DFT results

Q: What does r2SCANh give for CsHf$_{6}$O$_{2}$(CN$_{2}$)$_{3}$F$_{15}$ (space group Cm, No. 8) (remark: without LO-TO splitting)?
A: The ω$_{max}$(Γ) is 2260 cm^-1.

Q: What does r²SCAN give for Al$_{7}$Si$_{2}$P$_{7}$ (space group R3m, No. 160) (remark: without LO-TO splitting)?
A: The ω$_{max}$(Γ) is 482 cm^-1.

Q: What does r²SCAN give for dittmarite-type KMgPO$_{4}$·H$_{2}$O (remark: without LO-TO splitting)?
A: The ω$_{max}$(Γ) is 3578 cm^-1.

Q: What does r2SCAN0 give for CsAlO$_{2}$ (space group I4/mmm, No. 139) (remark: without LO-TO splitting)?
A: The ω$_{max}$(Γ) is 885 cm^-1.

Task: estimate the r²SCAN result for MnSiP5 (space group C2/m) (remark: without LO-TO splitting).
Answer: ω$_{max}$(Γ) 535 cm^-1

Measurements on ZnGeP2 (I-42d) find a highest zone-centre phonon of 399 cm⁻¹ (optical phonon spectroscopy).
Task: estimate the r2SCANh result for chalcopyrite ZnGeP2 (space group I-42d) (remark: without LO-TO splitting).
Answer: ω$_{max}$(Γ) 402 cm^-1

Q: What does r2SCAN+U give for NpWO6 (space group P4) (remark: without LO-TO splitting)?
A: The ω$_{max}$(Γ) is 924 cm^-1.

Task: estimate the r²SCAN result for LaTiTaO$_{6}$ (space group P312, No. 149) (remark: without LO-TO splitting).
Answer: ω$_{max}$(Γ) 757 cm^-1